Computed values

DFT (r2SCAN) run on MoSeTe (P-3m1), two-dimensional structure, thickness of 4 layers finished: CBM depth below vacuum = 4.52 eV
optB88-vdW run on Zn₅S₄Se (R3m), (11-20) slab, d_slab = 3.8 Å finished: CBM depth below vacuum = 3.45 eV
DFT (PBEsol) run on NbTa₂Ge₄Si₂ (C222), (001) slab, d_slab = 13.4 Å finished: mean nearest-neighbour (NN) spacing = 2.612 Å, slab thickness between the outermost nuclei = 11.44 Å, min. internuclear distance = 2.525 Å
rVV10 run on SnGe₃I₈ (R-3m), two-dimensional structure, thickness of 2 layers finished: CBM depth below vacuum = 4.08 eV
DFT (PBEsol) run on Ge₃Si₃N₈ (Imm2), neutral N interstitial (Nᵢ), 28-atom supercell, referenced to the pure elements finished: ΔE_f = 5.26 eV
DFT (PBEsol) run on Ta₃Ge₄Si₂ (C222) finished: heat of formation = -0.40 eV/atom
MACE-MPA-0 (machine-learned potential) run on Pt2Mo-type Ni₂Mo, (110) slab, d_slab = 4.2 Å finished: surface energy σ = 1.98 J m⁻²
DFT (PBEsol) run on alpha-NaFeO2-type HfSrN₂, neutral Hf monovacancy (V_Hf), 28-atom supercell, referenced to the pure elements finished: ΔE_f = 11.29 eV
DFT (PBE) run on NbPO₅ (P4/nmm), Hf substituting for Nb (Hf_Nb), site fraction 1/4 finished: cell spin magnetic moment = 0.926 μB, max. atomic spin moment m_s = 0.376 μB
PET-OMat-S (machine-learned potential) run on Sn₂Co₃Mo₃Si₂ (Pm) finished: average volume per atom = 15.5 Å³/atom
DFT (PBE) run on AlNi₂Sb (Pmn2₁), (100) slab, d_slab = 5.8 Å finished: average DOS within approximately ±0.2 eV of the Fermi level = 0.595 states/eV per atom
DFT (PBEsol) run on Sn3Ge2SiN8 (Pm), neutral N vacancy (site 2 of 8), 28-atom cell, from the pure elements finished: ΔE_f = 1.11 eV
SevenNet-l3i5 (machine-learned potential) run on Al3V3N8 (R3) finished: heat of formation = -0.86 eV/atom
r2SCAN+D4 run on K₅Cl₄I (C2/m), neutral K interstitial (Kᵢ), supercell of 30 atoms (remark: doubtful: the moment doesn't fit the electron count, so bands are partly filled on this k-mesh) finished: cell spin magnetic moment = 0.556 μB, max. atomic spin moment m_s = 0.012 μB
DFT (r2SCAN) run on Ni₅Pd, film with its surfaces parallel to the (100) planes, approximately 8 Å thick, {110} in cubic notation finished: average DOS within approximately ±0.2 eV of the Fermi level = 1.023 states/eV per atom, spin polarisation in the vicinity of the Fermi level = -71.79 %, max. atomic spin moment m_s = 0.974 μB
HSEsol run on β-InSe (P63/mmc), sheet, 1 layer finished: CBM depth below vacuum = 4.16 eV [experiment: InSe (layered, R3m): electron affinity = 4.45 eV (few layers)]
r2SCAN0 run on CdHg₄SeTe₄ (R3m), (11-20) slab, d_slab = 9.1 Å finished: calculated min. direct gap = 2.173 eV
SCAN run on Ta₂LuYO₈ (C2), Hf substituting for Ta (Hf_Ta) (site 1 of 2), site fraction 1/4 finished: cell spin magnetic moment = 1 μB, max. atomic spin moment m_s = 0.229 μB
HSE03 run on ScYN₂ (P4/mmm), (110) slab, d_slab = 7.1 Å finished: ionization potential (IP) = 3.59 eV
DFT (PBE) run on W₂RuZr₃Si₃, film with its surfaces parallel to the (010) planes, ~12 Å thick ({10-10} of the parent hexagonal lattice), outermost Si replaced by Ti finished: average DOS within approximately ±0.2 eV of the Fermi level = 0.895 states/eV per atom
DFT (PBE) run on rutile-type RhO₂, (100) slab, d_slab = 8.9 Å finished: work function Φ = 6.40 eV
DFT (PBEsol) run on Cd2SSe (P3m1) finished: cell parameter a = 4.215 Å, lattice parameter c = 6.883 Å
DFT (PBE) run on TaTiBa₂O₆ (Cmmm), N substituting for O (N_O) (next to 2 Ti), site fraction 1/18 (remark: doubtful: it includes the strain energy of another functional's geometry) finished: energy of substitution = 2.85 eV
DFT (PBEsol) run on InScN₂ (R-3m), -2% in-plane biaxial strain, (0001)-oriented (pseudocubic {111}) finished: cell parameter a = 3.187 Å, lattice parameter c = 15.75 Å
DFT (PBEsol) run on PtTe (R-3m), (10-11) slab, d_slab = 13.5 Å finished: average DOS within approximately ±0.2 eV of the Fermi level = 0.544 states/eV per atom
SevenNet-0 (machine-learned potential) run on C14 Al₂Hf, Sc substituting for Hf (Sc_Hf), site fraction 1/12 finished: energy of substitution = -0.15 eV
RPBE run on elpasolite VKRb₂F₆ finished: max. atomic spin moment m_s = 1.514 μB
MACE-MPA-0 (machine-learned potential) run on CuTi₂ (I4/mmm), (001) slab, d_slab = 10.6 Å finished: surface energy σ = 2.22 J m⁻²
hybrid DFT (HSE06) run on ReMoNbS₆, neutral S monovacancy (V_S) (next to 2 Mo and 1 Nb) in a sheet, supercell of 27 atoms finished: ionization potential (IP) = 6.10 eV
hybrid DFT (HSE06) run on Ag2ReTcO8 (I-4), neutral Ag vacancy (site 1 of 2), 24-atom cell finished: calculated max. energy gap near E_F = 2.596 eV, calculated energy gap between occupied and unoccupied states = 0.119 eV, cell spin magnetic moment = 1 μB, max. atomic spin moment m_s = 0.261 μB
PBE+D3(BJ) run on TiS₂ (P-3m1), two-dimensional structure, 1L finished: heat of formation = -1.30 eV/atom
DFT (PBEsol) run on Nb2C (Pnma), (100) surface, 21.7 Å film finished: surface energy σ = 3.44 J m⁻²